Computed values

Task: estimate the DFT (r2SCAN) result for potassium copper cobalt sulfide (K$_{2}$Cu$_{4}$Co$_{2}$S$_{5}$) (I4/mmm, No. 139).
Answer: calculated bandgap energy 0.0 eV

Task: estimate the DFT (r2SCAN) result for zirconium niobium tin silicide (Zr$_{3}$Nb$_{2}$Sn$_{2}$Si) (I4/m, No. 87).
Answer: bulk modulus B$_{0}$ 134 GPa

Q: What does DFT (r2SCAN) give for ordered Sn$_{0.5}$Ge$_{0.25}$Si$_{0.25}$ (P2$_{1}$/m, No. 11)?
A: The magnetization M is 0.0 μB/atom.

Task: estimate the DFT (r2SCAN) result for gamma-CuI (F-43m, No. 216).
Answer: shear modulus of elasticity 16 GPa and E-modulus 42 GPa

Q: What does r²SCAN+rVV10 give for bismuth zirconium tin sulfide (Bi$_{2}$ZrSnS$_{6}$) (P2$_{1}$/m, No. 11)?
A: The calculated smallest valence-to-conduction band separation at the same k-point is 0.82 eV.

Q: What does r²SCAN+rVV10 give for manganese beryllium antimonide (MnBe$_{2}$Sb) (P3m1, No. 156)?
A: The ΔH$_{f}$ is -0.2 eV/atom.

When SrCa(CO3)2 (Pmc21) is measured, the volume is 12.24 Å³/atom (diffraction).
Task: estimate the DFT (r2SCAN) result for SrCa(CO$_{3}$)$_{2}$ (R-3, No. 148).
Answer: mean atomic volume 13 Å³ per atom

Q: What does DFT (r2SCAN) give for the (112) surface plane of samarium technetium silicide (SmTc$_{2}$Si$_{2}$) (I4/mmm, No. 139)?
A: The surface energy is 1.8 J/m2.

Task: estimate the DFT (r2SCAN) result for the intermetallic Ti$_{2}$Fe$_{3}$Al(11-20) surface (P6$_{3}$/mmc, No. 194).
Answer: WF 3.9 eV

Q: What does DFT (r2SCAN) give for the (130) surface plane of yttrium copper telluride (Y$_{3}$CuTe$_{5}$) (Cmcm, No. 63)?
A: The ionization energy is 5.0 eV.

Task: estimate the r²SCAN+rVV10 result for zinc tin oxide (ZnSnO) (R3m, No. 160).
Answer: mean atomic volume 17 Å³ per atom

Task: estimate the r²SCAN+DMFT at 600 K with a fixed double counting, paramagnetic result for Fe7Co3Al10 (P2/m) (double counting: fixed, bands: r2scan, kelvin: 600).
Answer: paramagnetic DMFT band gap 0.0 eV

Task: estimate the DFT (r2SCAN) result for SrY2Te4 (C2/m).
Answer: magnetization M 0.0 μB/atom

Q: What does DFT (r2SCAN) give for Li$_{3}$Sc$_{4}$Cr$_{3}$O$_{6}$(CO$_{3}$)$_{6}$ (P-1, No. 2)?
A: The ΔH$_{f}$ is -2.4 eV/atom.

Task: estimate the DFT (r2SCAN) result for intermetallic Sc$_{2}$TiMn (Fm-3m, No. 225).
Answer: calculated bandgap energy 0.0 eV

Q: What does DFT (r2SCAN) give for In3C2 (P4/mmm)?
A: The theoretical density is 5.07 g cm⁻³, the energy above the convex hull of competing phases is 814 meV atom⁻¹, the cohesion energy is 3.67 eV/atom and the N(E$_{F}$) is 0.25 per eV per atom.